Simulation summary

Task: estimate the r²SCAN+rVV10 result for SrSc4Si5O17 (P21/m).
Answer: E_form -3.46 eV atom⁻¹

Q: What does r2SCAN give for MnZn8 (I4/mmm)?
A: The atomic volume is 14.1 Å3/atom.

Task: estimate the r2SCAN result for Ra2HoTaO6 (Fm-3m) (remark: 4f levels left out).
Answer: computed bandgap energy 4.06 eV

Q: What does r2SCAN give for Ru2VGa intermetallic (Fm-3m)?
A: The atomic volume is 13.3 Å3/atom.

Q: What does RPBE give for the (001) surface of TiWCu (P4/nmm)?
A: The ΔE_O (RPBE) is -2.63 eV.

Q: What does r2SCAN give for Pd7AgAs2 (I4/mmm)?
A: The G is 39 GPa and the Young's modulus (Y) is 107 GPa.

Task: estimate the r2SCAN result for GaAl3As4 (P-43m).
Answer: ion-clamped dielectric constant (r²SCAN) 8.95

Q: What does r2SCAN give for ZrCo4Ga3 (R-3m)?
A: The G is 78 GPa and the Young's modulus (Y) is 202 GPa.

Task: estimate the an optimally tuned hybrid (PBE-based) result for Li5TaO5 (C2/m).
Answer: tuned short-range Fock exchange fraction α 29.7 % and spread of the Wannier function used for tuning 1.02 Å²

Task: estimate the r2SCAN result for Ho4Sb3 (holmium antimonide) (I-43d).
Answer: G 34 GPa and Young's modulus (Y) 88 GPa

Task: estimate the r²SCAN+rVV10 result for Sc4SiTe3 (P2/c).
Answer: G 42 GPa and Young's modulus (Y) 106 GPa

Task: estimate the HSE06 result for Ca3MoO6 (R-3).
Answer: computed bandgap energy 4.02 eV

Q: What does r²SCAN, averaged at 300 K, over all directions give for CaLa2SnO6 (calcium lanthanum tin oxide) (R-3)?
A: The average effective mass of holes is 1.48 mₑ.

Q: What does r2SCAN give for ZrNb (P4/nmm)?
A: The E_form is 0.06 eV atom⁻¹.

Task: estimate the r2SCAN result for KLiSe2O7 (P-1).
Answer: mass density 3.34 g cm⁻³, decomposition energy ΔEd (compound minus competing phases) 1 meV atom⁻¹ and cohesive energy per atom 3.69 eV atom⁻¹

Task: estimate the DD-RSH-CAM, as a correction to r²SCAN result for the (110) surface plane of KAlTe2 (potassium aluminum telluride) (I4/mcm).
Answer: electron affinity (EA) from the DD-RSH-CAM hybrid functional 1.05 eV and DD-RSH-CAM ionization energy (IE) of the lowest-energy facet 4.03 eV

Q: What does HSE06 give for BiB3O6 (BiBO) (C2)?
A: The computed bandgap energy is 5.19 eV.
As measured, BiB3O6 (C2) has a band gap of 4.55 eV (single crystal).

Q: What does r2SCAN give for the (10-13) surface of C14 HfAl2 (P63/mmc)?
A: The surface formation energy is 1.85 J/m2.

Task: estimate the r2SCAN result for Ba4Sn11RuO16 (barium tin ruthenium oxide) (P1).
Answer: bulk modulus K 35 GPa

Q: What does HSE06 give for Cd4ZnSe5 (R3m)?
A: The computed bandgap energy is 1.54 eV.

Task: estimate the HSE06 result for Mg2Ge3O8 (P4332).
Answer: computed bandgap energy 5.36 eV

Task: estimate the r2SCAN result for Ce3Mn4Si4 (cerium manganese silicide) (Immm).
Answer: E_form -0.56 eV atom⁻¹

Task: estimate the r²SCAN+rVV10 result for the (001) surface plane of LiPbInO4 (lithium lead indium oxide) (P4_322).
Answer: E_vac − E_VBM 6.46 eV

Q: What does r2SCAN give for the (111) surface plane of CeB6 (cerium hexaboride) (Pm-3m)?
A: The surface formation energy is 1.62 J/m2.

Q: What does HSEsol give for Rb8Na16Sb7AsSe32 (I-42m)?
A: The E_form is -0.87 eV atom⁻¹.

Q: What does r2SCAN give for the (100) surface of Ba2InNbO6 (Fm-3m)?
A: The surface formation energy is 1.15 J/m2.

Q: What does a hydrogen-like model (on r²SCAN+rVV10's band mass) give for interstitial thallium in Cd2Sn2Sb3As (C2) (remark: a hydrogen-like estimate)?
A: The depth of the donor charge transition level from the CBM is 0.00 eV and the energy separation between the deepest defect level and the nearest band edge is 0.00 eV.

Q: What does r²SCAN+rVV10 give for BiSnSe2I (Pnma)?
A: The bulk modulus K is 24 GPa.

Q: What does r2SCAN give for the (11-22) surface plane of NaSrP (sodium strontium phosphide) (P-62m) (remark: perhaps lowered by a distortion)?
A: The surface formation energy is 0.77 J/m2.

Q: What does r2SCAN give for the (11-1) surface plane of La2NpO6 (lanthanum neptunium oxide) (C2/m) (on: cation)?
A: The E_ads(OH) on a metal or metalloid ion is 1.22 eV.

Q: What does r²SCAN+U give for Li16Mn7NbTe8O48 (P1)?
A: The G is 94 GPa and the Young's modulus (Y) is 235 GPa.

Task: estimate the r2SCAN result for the (0001) surface of HfRu3Ga2 (P-3m1).
Answer: surface formation energy 2.42 J/m2